According to DFT-r2SCAN, KH2PO3Te [Cm] has a calculated widest gap near the Fermi level of 3.538 eV and a calculated gap between filled and empty levels of 3.538 eV.
According to HSE06@PBE, BiSbSeTe2 [P1] has a calculated widest gap near the Fermi level of 0.245 eV and a calculated gap between filled and empty levels of 0.245 eV.
When unstrained SiC (6H, P63mc) is measured, the band gap is 2.86 eV (300 K). According to DFT-HSE06, SiC [Imm2] ((110) biaxial strain, ε∥ = +2.25%) has a calculated widest gap near the Fermi level of 2.100 eV and a calculated gap between filled and empty levels of 2.100 eV.
Experimentally, undoped BaF2 (Fm-3m) has a band gap of 10.5 eV. According to DFT-r2SCAN, a substitutional Y impurity at the Ba site in cubic BaF2 (1/8 substitution) has a calculated widest gap near the Fermi level of 6.628 eV and a calculated gap between filled and empty levels of 0.000 eV.
According to HSE06@PBE, a neutral Te-site vacancy (next to 3 Sb and 3 Sn) in a sheet of BiSnSbTe4 (supercell of 28 atoms) has a calculated widest gap near the Fermi level of 0.316 eV and a calculated gap between filled and empty levels of 0.210 eV.
According to DFT-PBEsol, a substitutional In impurity at the Fe site in FeMgCaH6 [F-43m] (1/4 substitution) (remark: doubtful) has a calculated widest gap near the Fermi level of 1.050 eV.
At the DFT-HSE06 level, neutral antisite Al on the P sublattice (next to 3 Al and 1 In) in AlInPAs [P3m1] (supercell of 36 atoms) (remark: doubtful: the moment doesn't fit the electron count, so bands are partly filled on this k-mesh) shows a calculated widest gap near the Fermi level of 1.042 eV, a calculated gap between filled and empty levels of 0.000 eV, a net spin moment of the cell of 1 μB and a largest spin moment on one atom of 0.165 μB.
At the LDA+U level, Hf substituting for Nb in Li2NbBiO6 [R3] (1 in 4) shows a calculated widest gap near the Fermi level of 1.460 eV and a calculated gap between filled and empty levels of 0.000 eV.
According to HSEsol, a substitutional Cl impurity at the O site (site 4 of 8) in NiS2O8 [R3] (1/24 substitution) has a calculated widest gap near the Fermi level of 0.756 eV, a calculated gap between filled and empty levels of 0.756 eV, a net spin moment of the cell of 1 μB and a largest spin moment on one atom of 1.136 μB.
According to DFT-r2SCAN, a substitutional Y impurity at the Al site in In2AlScO6 [R3] (1/4 substitution) has a calculated widest gap near the Fermi level of 3.285 eV and a calculated gap between filled and empty levels of 3.285 eV.
According to revPBE+D3(BJ), a substitutional Mg impurity at the Ga site (site 3 of 4) in Ga4Ag4S6TeSe [P1] (25% Mg substitution) has a calculated widest gap near the Fermi level of 0.964 eV and a calculated gap between filled and empty levels of 0.000 eV.
At the DFT-PBEsol level, a neutral O-site vacancy (site 1 of 6) in ordered W0.5Mo0.5O3 [Pc] (supercell of 32 atoms) shows a calculated widest gap near the Fermi level of 0.650 eV and a calculated gap between filled and empty levels of 0.000 eV.
According to r²SCAN+rVV10, a 2D sheet of Sb4SSe2Te3 has a calculated widest gap near the Fermi level of 0.802 eV and a calculated gap between filled and empty levels of 0.802 eV.
According to DFT (LDA), a neutral N-site vacancy (site 4 of 4) in ordered In0.75Ga0.25N [P3m1] (supercell of 32 atoms) has a calculated widest gap near the Fermi level of 0.829 eV and a calculated gap between filled and empty levels of 0.000 eV.
At the DFT-HSE06 level, a substitutional Bi impurity at the Sn site in ordered Sn0.25Si0.75C [P3m1] (1/4 substitution) shows a calculated widest gap near the Fermi level of 0.452 eV and a calculated gap between filled and empty levels of 0.000 eV.
At the MS2 level, neutral antisite W on the Te sublattice in MoWSe3Te [P3m1] (supercell of 24 atoms) shows a calculated widest gap near the Fermi level of 0.277 eV and a calculated gap between filled and empty levels of 0.000 eV.